* Na6OTe2 (P-3m1): GGA-PBEsol (remark: without LO-TO splitting) highest phonon wavenumber at q = 0 (without LO–TO splitting) 363 cm^-1
* NaAlSe2 (C2/c), -0.8% isotropic strain within the (001) plane: GGA-PBEsol min. optical phonon freq. at Γ (imag. as negative) 65.93 cm^-1
* HfPd2Si2 (I4/mmm): r²SCAN D(E) averaged from about 0.2 eV below to about 0.2 eV above EF 0.452 states/eV per atom
* Mg3Al2O6 (R3m): GGA-PBEsol ΘD (elastic) 629.0 K
* ordered Sn0.125Si0.875 (R3), +3% isotropic strain within the (0001) plane: GGA-PBEsol volume 20.0 Å³/atom
* α-Ti, +1.5% isotropic strain within the (10-10) plane: PET-OMAD-S (machine-learned potential) volume 16.9 Å³/atom; vs expt.: unstrained Ti (P63/mmc): volume 17.66 Å³/atom (diffraction)
* CaBe2N2 (I4/mcm): PET-OMAD-S (machine-learned potential) volume 10.3 Å³/atom; vs expt.: volume 10.64 Å³/atom (diffraction)
* TiAgInSn (Pmmm): vdW-DF-cx E_f -0.16 eV per atom
* TiHfNi (Fmmm): GGA-PBEsol volume 15.8 Å³/atom
* LiBeP (P-6m2): PET-OMat-S (machine-learned potential) (remark: doubtful: it relaxed to a cell whose proportions differ from the given one's by over 8%; without LO-TO splitting) highest phonon wavenumber at q = 0 (without LO–TO splitting) 569 cm^-1
* ordered In0.75Ga0.25Se (R3m), under uniaxial strain of -1.6% in the [11-20] direction: rVV10 (remark: without LO-TO splitting) highest phonon wavenumber at q = 0 (without LO–TO splitting) 243 cm^-1
* PbCd2Te3 (Cc): GGA-PBEsol theoretical density 6.128 g/cc, average distance from each atom to its closest neighbor 2.842 angstrom, mean Pb-site bond distance (CN = 4) 3.108 angstrom